Simulation summary

With HSE06 hybrid DFT, we obtain for AlGaInAs3 [P3m1] a calculated band gap of 1.04 eV.
Calculations on double perovskite Cs2AgInF6 [Fm-3m] (+1.5% uniaxial strain along [001]) with HSE06@PBE yield a calculated band gap of 4.00 eV.
Calculations on Al2Ga3As3Sb2 [I-4m2] with GGA-PBEsol yield a calculated band gap of 0.30 eV.
With HSE03, we obtain for wurtzite zinc telluride a calculated band gap of 2.11 eV. Measurements on ZnTe (P63mc) find a band gap of 2.3 eV (nanostructure, micro-photoluminescence of single nanowires at room temperature).